DFT results

In experiments on TiO2 (P42/mnm), the volume is 10.41 Å³/atom (diffraction). With PBEsol, we obtain for rutile titanium(IV) oxide a cell volume per atom of 10.4 Å^3/atom.
With PET-MAD-S 1.6 (machine-learned potential), we obtain for Al5GaN6 in P31m a modulus of rigidity (Hill average) of 123.7 GPa, an isotropic Young's modulus in the Voigt–Reuss–Hill (VRH) scheme of 305.6 GPa, an elastic constant C11 of 374.5 GPa, an elastic constant C12 of 119.9 GPa, an elastic constant C13 of 95.13 GPa and an elastic constant C33 of 366.9 GPa.
In experiments on Ni (Fm-3m), a = 3.524 Å (powder, standard reference value, from (222) reflection, X-ray diffraction) and the density is 8.85 g/cm³ (99.0% Ni, annealed). With PBEsol, we obtain for nickel in #225 (spins ferromagnetic) a unit-cell edge length a of 3.463 angstrom, a calculated density of 9.387 g/cc and a mean nearest-neighbour (NN) spacing of 2.449 angstrom.
Calculations on Cd2K2PSb in #156 with PET-MAD-S 1.6 (machine-learned potential) yield a lowest ω_opt(Γ) (< 0 if imaginary) of 21.98 cm-1.
Calculations on Pb5S3Se3Sn in #8 with PBE (remark: doubtful) yield an effective mass of electrons of 0.15 mₑ.
In the lab, unstrained PbTiO3 (P4mm) shows an electronic permittivity of 7 (300 K) and a refractive index of 2.668 (ceramic, at 633 nm, 300 K, ellipsometry). Calculations on tetragonal perovskite lead titanium oxide (-1% biaxial strain in the (001) plane) with PBE yield a lowest ω_opt(Γ) (< 0 if imaginary) of 94.94 cm-1, a direction-averaged optical dielectric constant of 6.119, a directionally averaged long-wavelength refractive index of 2.474 and a birefringence (n_e − n_o) of -0.051.
With PBEsol, we obtain for BN6Sc4Y in #99 a calculated density of 4.425 g/cc, a mean nearest-neighbour (NN) spacing of 1.934 angstrom, a unit-cell edge length a of 3.224 angstrom, a length of lattice vector c of 13.13 angstrom and an average nearest-neighbor distance at the 6-coordinate B site of 2.029 angstrom.
Calculations on benitoite-type barium zirconium trisilicate (-1.5% biaxial strain in the (0001) plane) with rigid-ion Morse (force field) yield an E_strain of 3.092 meV atom⁻¹ and a mean in-plane stress σ_∥ (positive = tensile) of -2.290 GPa.